Simulation summary

* Cd₂SSe in P3m1, #156: LDA average volume per atom 26 Å^3/atom
* AlGaNSb in Pmm2, #25: MACE-MPA-0 (machine-learned potential) (remark: doubtful: it relaxed to a cell whose proportions differ from the given one's by over 8%) average volume per atom 18 Å^3/atom
* fluorite magnesium difluoride, [110] axis strained uniaxially by -3%: vdW-DF-cx average volume per atom 10 Å^3/atom [expt.: unstrained MgF2 (P42/mnm): volume = 10.88 Å³/atom (diffraction)]
* monoclinic hafnium(IV) oxide in P2₁/c, #14: r2SCAN+D3(BJ) average volume per atom 11 Å^3/atom [expt.: volume = 11.53 Å³/atom (diffraction)]
* Cu6Sn5 in C2/c, +1.5% biaxial strain in the (001) plane: MACE-MPA-0 (machine-learned potential) average volume per atom 19 Å^3/atom [expt.: unstrained Cu6Sn5 (C2/c): volume = 17.78 Å³/atom (diffraction)]
* CoAg2Cu in Pmm2, +3% biaxial strain in the (001) plane: EAM (force field) average volume per atom 15 Å^3/atom
* IrNi₂PtSi₄ in Pm, #6, +2.4% isotropic strain within the (100) plane: MACE-MPA-0 (machine-learned potential) average volume per atom 14 Å^3/atom
* half-Heusler FeSbTa: r2SCAN+rVV10 average volume per atom 17 Å^3/atom
* rock-salt HfN in Fm-3m: LDA average volume per atom 11 Å^3/atom [expt.: volume = 11.53 Å³/atom (diffraction)]
* Dion–Jacobson layered perovskite CsLaNb₂O₇, [001] axis strained uniaxially by +2.25%: PBEsol average volume per atom 16 Å^3/atom [expt.: unstrained CsLaNb2O7 (P4/mmm): volume = 15.49 Å³/atom (296 K, diffraction)]
* Zn4S3Se in P3m1, at 1.5 GPa: Stillinger-Weber (force field) average volume per atom 20 Å^3/atom
* CaHfNi4Si4 in C2/m: PBEsol average volume per atom 14 Å^3/atom
* BST 50/50 in Pm, #6, +0.8% isotropic strain within the (100) plane: rigid-ion Morse (force field) average volume per atom 13 Å^3/atom
* As₂OSr₄ in I4/mmm, #139, [110] axis strained uniaxially by +3%: revPBE average volume per atom 29 Å^3/atom
* Cs2InBiBrCl5 in I4mm: PBE average volume per atom 39 Å^3/atom
* lanthanum pentaphosphide in P2₁/m, #11, -1.5% isotropic strain within the (001) plane: MACE-MPA-0+D3(BJ) (machine-learned potential) (remark: doubtful: it relaxed to a cell whose proportions differ from the given one's by over 8%) average volume per atom 19 Å^3/atom